With hybrid DFT (HSE06), we obtain for a nanosheet of monoclinic SnPtS₄ (P2/m, monoclinic) (2-layer-thick film) a computed energy gap of 2.11 eV.
Calculations on a nanosheet of monoclinic ZrSnSe₄ (P2/m, monoclinic) (3-layer-thick film) with PBE+D3(BJ) yield a computed energy gap of 0.00 eV.
With PW91, we obtain for cubic perovskite CsHgCl₃ a computed energy gap of 0.00 eV.
With hybrid DFT (HSE06), we obtain for the B1 AlN(001) surface (6.1 Å thick) a computed energy gap of 4.24 eV. In experiments on bulk AlN (2H, P63mc), the band gap is 6.2 eV (300 K).
With PBE0@PBE, we obtain for the tetragonal rutile SnO₂(100) surface (11.9 Å thick) a computed energy gap of 3.71 eV. In the lab, bulk SnO2 (P42/mnm) shows a band gap of 3.6 eV (bulk).
Calculations on a (110) film of BP (about 11 Å thick) with r2SCAN+rVV10 yield a computed energy gap of 0.50 eV.
With HSE06@PBE, we obtain for Cd2MgZn3O6 (P1) a computed energy gap of 2.09 eV.
With hybrid DFT (HSE06), we obtain for hexagonal Y₃CdAlS₇ (P6₃, hexagonal) a computed energy gap of 3.21 eV.
With HSE06@PBE, we obtain for a nanosheet of monoclinic In₃Se₂S (Cm, monoclinic) (1 ML) a computed energy gap of 2.45 eV.
With HSE03, we obtain for the rhombohedral TiSiC₂(112̄0) surface (R3m, rhombohedral) (6.4 Å thick) a computed energy gap of 1.34 eV.
Calculations on the cubic SrH₂(111) surface (Fm3̄m, cubic) (13.5 Å thick) with DFT-PBEsol yield a computed energy gap of 1.14 eV.
With DFT (LDA), we obtain for rhombohedral Be₂PI (R3m, rhombohedral) a computed energy gap of 1.02 eV.
Calculations on the trigonal HfNbCN(112̄0) surface (P3m1, trigonal) (9.3 Å thick) with DFT-PBEsol yield a computed energy gap of 0.00 eV.
Calculations on the tetragonal SrTiO₃(100) surface (8.3 Å thick) with DFT-PBE yield a computed energy gap of 2.41 eV. Experiment gives bulk SrTiO3 (perovskite, I4/mcm) a band gap of 3.26 eV (single crystal, 3 K, optical absorption).
Calculations on the orthorhombic ZrSe₂(100) surface (Pca2₁, orthorhombic) (13.3 Å thick) with DFT-PBEsol yield a computed energy gap of 0.79 eV. In the lab, bulk ZrSe2 (P-3m1) shows a band gap of 1.2 eV.
With PBE0@PBE, we obtain for a nanosheet of monoclinic BiSbTe₃ (P2₁/m, monoclinic) (1 ML) a computed energy gap of 1.85 eV.